Calculated properties

formula, space group, system, experimental value, method, volume [A^3/atom]
PtCo2CuRuAl5, "Cm, monoclinic", [010] axis strained uniaxially by +3%, -, SevenNet-l3i5 (machine-learned potential), 14.3
Zr4Ti4CuAg3 intermetallic, "Cm, monoclinic", +3% biaxial strain parallel to (010), -, DFT-PBEsol, 18.5
Au3NO3Se, "R3c, rhombohedral", -, -, DFT (r2SCAN), 15.8
Hf4Ti2SiGe3, "Amm2, orthorhombic", -, -, MACE-MPA-0 (machine-learned potential), 17.7
V2O5, P-1, -, V2O5 (Pmmn): volume = 12.91 Å³/atom (diffraction), rev-vdW-DF2, 13.4
Zr2Ru3PdSi2Ge, "Amm2, orthorhombic", -, -, PET-OMat-S (machine-learned potential), 15.7
SrF2, P4/nmm, -, SrF2 (Fm-3m): volume = 15.54 Å³/atom (diffraction), HISS, 15.1
Ca2Rh2Zn, Immm, -, -, MACE-MPA-0 (machine-learned potential), 20.8
VPtSe3Te, "Pm, monoclinic", -, -, r2SCAN+D3(BJ), 22.2
InAl5P2As4, "Cm, monoclinic", -, -, DFT (r2SCAN), 22.9
SiGeO4, "I-4, tetragonal", -, -, DFT-PBEsol, 15.5
MgIn3 intermetallic, "Pm-3m, cubic", -, -, DFT-PBEsol, 23.8
vanadium palladium nitride (V3PdN), "Pm-3m, cubic", -, -, BEEF-vdW, 12.3
SrSnO3, Imma, -, SrSnO3 (Pnma): volume = 13.13 Å³/atom (diffraction), DFT-PBEsol, 13.3
W3MoCu2Co10, P4/mmm, -, -, DFT-PBEsol, 11.4
C2H12Ga2N2, "P2_1/c, monoclinic", under 2 GPa pressure, -, rVV10, 8.4